Simulation summary

formula & symmetry & case & method & remark & result & observed \\
\hline
RbSc(SeO3)2 & P63mc & - & HSE & - & volume per atom 17.3 Å³/atom & volume 16.57 Å³/atom (298 K, diffraction) \\
alpha′-Ga2S3 & Cc, No. 9 & - & vdW-DF-cx & - & unit-cell parameter a 11.089 angstrom; lattice constant b 6.379 angstrom; c-axis lattice parameter 7.028 angstrom; lattice parameter β 121.02 deg & a = 11.117, b = 6.404, c = 7.03 Å (powder, X-ray diffraction, on the paper's own axes) \\
intermetallic Mg2Cu & Fddd, No. 70 & - & rev-vdW-DF2 & - & unit-cell parameter a 5.250 angstrom; lattice constant b 8.995 angstrom; c-axis lattice parameter 18.245 angstrom & a = 5.284, b = 9.07, c = 18.25 Å (diffraction, on the paper's own axes) \\
melilite-type Ca2MgSi2O7 & - & - & AM05 & - & calculated minimum direct energy gap 5.08 eV & - \\
K3SmGa3B12S12I & P6322, No. 182 & - & HSE & - & unit-cell parameter a 12.956 angstrom; c-axis lattice parameter 9.337 angstrom & a = 12.921, c = 9.318 Å (293 K, diffraction) \\
fluorite CdF2 & Fm-3m & on the r2SCAN+rVV10 structure & r²SCAN & of the electrons alone, at long wavelengths & n 1.63; birefringence magnitude 0.000 & refractive index 1.562 (at 589 nm) \\
CsSmGeSe4 & P212121 & - & vdW-DF-cx & - & formation energy -1.18 eV atom⁻¹ & - \\
1T-CrTe2 & - & - & r2SCAN+rVV10 & - & formation energy -0.36 eV atom⁻¹ & - \\
copper cadmium titanium oxide Cu3CdTi4O12 & Im-3, No. 204 & - & revPBE+D3 & - & static dielectric constant κ 224.0 & - \\
Th3P4-type Nd3Te4 & - & - & r2SCAN+rVV10 & - & unit-cell parameter a 9.501 angstrom & a = 9.43 Å (diffraction) \\
CsBiGeS4 & P21/c, No. 14 & - & r2SCAN-L & - & volume per atom 29.3 Å³/atom & volume 28.72 Å³/atom (153 K, diffraction) \\
cubic SiP2 & - & - & vdW-DF2 & - & formation energy 0.08 eV atom⁻¹ & - \\
monoclinic ZrO2 & - & - & r2SCAN+D4 & - & volume per atom 11.7 Å³/atom & volume 11.74 Å³/atom (diffraction) \\
pyrite FeS2 & Pa-3, No. 205 & - & PBE0 & - & ion-clamped dielectric constant 9.38 & electronic permittivity 19.8 (298 K) \\
beta-CdTeO3 & - & - & revPBE & - & calculated electronic band gap 2.67 eV & CdTeO3 (phase not stated): band gap 3.9 eV (direct) \\
cubic KNbO3 & - & - & RPBE & - & elastic stiffness constant C33 350 GPa; elastic stiffness constant C44 91.9 GPa; elastic stiffness constant C66 91.9 GPa & C44 90 GPa (cubic, high-temperature cubic phase) \\